First-principles data

## beta-GaAlO3 (100) (C2/m, no. 12), film 17.9 angstroms in thickness
HSE06@PBE results
computed VBM–CBM gap: 4.81 eV
observed: GaAlO3 (alloy, R-3c): band gap 6.45 eV (film, XPS energy-loss onset)

## BiSbSeTe2 (R3m), sheet, 2 layers
HSE06@PBE results
remark: doubtful
VBM depth below vacuum: 4.91 eV

## monoclinic HfO2, neutral Cu interstitial defect (Cu_{i}), calculated in a cell of 24 atoms
AM05 results
net magnetic moment of the simulation cell (spin only): 0.998 μ_B
largest atomic spin magnetic moment: 0.190 μ_B

## Y3In2Ga2AlN8 (C222)
GGA-PBEsol results
remark: doubtful: the cell and its end members may not have kept one structure
mixing enthalpy with respect to C222 Y3In4AlN8 and C222 Y3Ga4AlN8: 48.18 meV atom⁻¹

## Si3CGe2 (P3m1, no. 156), neutral interstitial C (C_{i}), calculated in a cell of 24 atoms
SCAN results
electronic DOS in a window of about ±0.4 eV centered on the Fermi energy: 0.193 states/eV per atom

## SnPtSe4 (P-3m1, no. 164), neutral Se monovacancy (V_{Se}) (next to 3 Sn), 24-atom host supercell, chemical potentials taken from the elemental phases
PBE+D3(BJ) results
remark: doubtful: it relaxed to a cell whose proportions differ from the given one's by over 8%
energy of formation: 1.45 eV

## AgGaSeTe (11-20) (P3m1, no. 156), film 3.8 angstroms in thickness
PET-OMat-S (machine-learned potential) results
surface energy: -0.22 J m⁻²

## Fe4Co (I4/m, no. 87)
GGA-PBEsol results
electronic DOS in a window of about ±0.2 eV centered on the Fermi energy: 0.728 states/eV per atom
spin polarization ratio near the Fermi energy: 18.37 %
largest atomic spin magnetic moment: 2.413 μ_B

## HgTe (110) (F-43m, no. 216), film 6.9 angstroms in thickness
GGA-PBEsol results
VBM depth below vacuum: 4.89 eV
observed: HgTe (F-43m): ionisation energy 5.5 eV (photoelectric threshold)

## Ga2TeS, sheet
LDA results
remark: doubtful
electron affinity (EA): 3.95 eV

## Na2TaNbO6 (11-20) (R-3, no. 148), film 5.5 angstroms in thickness
WC results
remark: doubtful: it includes the strain energy of another functional's geometry
surface energy: 0.93 J m⁻²

## TaNbSb2 (010) (Imm2, no. 44), film 5.6 angstroms in thickness
GGA-PBE results
work function: 4.15 eV

## FeSi-type RuSi (P213)
RPBE results
computed minimum direct band gap: 0.331 eV
observed: band gap 0.31 eV (activated resistivity)

## GaAl2P3 (100) (I-4m2, no. 119), film 5.8 angstroms in thickness
HSE06@PBE results
VBM depth below vacuum: 6.02 eV

## W2Mo (010) (Fmmm, no. 69), film 11.1 angstroms in thickness
GGA-PBEsol results
work function: 4.77 eV

## PtPd3Ge4 (Cmc21, no. 36)
r²SCAN results
electronic DOS in a window of about ±0.4 eV centered on the Fermi energy: 0.271 states/eV per atom